Task: estimate the HSE06 result for VWB4 (Pmmm).
Answer: theoretical band gap 0.00 eV

Task: estimate the HSE06 result for the (100) facet of Ti-Pt-Pd compound Ti2Pt2Pd (P4/mbm, #127) (3.6 Å thin film).
Answer: theoretical band gap 0.00 eV

Q: What does HSE12s+SOC give for the (110) facet of TaWGe2Si2 (P4/mmm, #123) (9.3 Å thin film)?
A: The theoretical band gap is 0.00 eV.

Experimentally, WTe2 (1T' monolayer, Pmn21) has a band gap of 0.06 eV (monolayer, film, ARPES).
Q: What does HSE06 give for 2H-WTe2 (P63/mmc)?
A: The theoretical band gap is 1.25 eV.

Task: estimate the LDA result for a (001) thin film of iron fluoride (FeF2) (≈10 Å thick, F → H substitution at the outermost F sites).
Answer: theoretical band gap 0.00 eV

Task: estimate the HSE06 result for the (10-10) surface of Au2Cu (P-62m) (19.5 Å film).
Answer: theoretical band gap 0.00 eV

Task: estimate the HISS result for the (11-20) facet of magnesium zinc nitride (MgZn2N2) (P-3m1, #164) (9.9 Å thin film).
Answer: theoretical band gap 2.12 eV

Q: What does HSE06 give for the (010) facet of thallium palladium mercury chloride (Tl2PdHgCl6) (C2/m, #12) (10.2 Å thin film)?
A: The theoretical band gap is 2.97 eV.

Q: What does HSE06 give for ordered NbMo0.5W2.5 (Immm, #71)?
A: The theoretical band gap is 0.00 eV.

Q: What does HISS+SOC give for the (10-10) facet of Na3Ba3As2Bi (P-62m, #189) (14.2 Å thin film)?
A: The theoretical band gap is 0.63 eV.

Task: estimate the MS1 result for the V-Co-Ni compound VCo3Ni2 (C2/m, #12) (remark: doubtful).
Answer: theoretical band gap 0.00 eV

Task: estimate the HSE06 result for the (100) surface of FeCoPt2 (I4/mmm) (5.7 Å film).
Answer: theoretical band gap 0.00 eV

Task: estimate the HSE06 result for the W-Pt-Ag-Au compound W2Pt2AgAu (Imma, #74).
Answer: theoretical band gap 0.00 eV

Q: What does PBEsol give for the (100) facet of titanium tungsten nitride (TiW3N4) (Imm2, #44) (7.1 Å thin film)?
A: The theoretical band gap is 0.00 eV.

Q: What does HSE06 give for the (100) facet of Hf-Zr-Ga compound HfZr2Ga2 (P4/mbm, #127) (10.8 Å thin film)?
A: The theoretical band gap is 0.00 eV.

Task: estimate the HSE06+D3 result for a sheet of Te2As2S (R-3m) (1 layer).
Answer: theoretical band gap 1.40 eV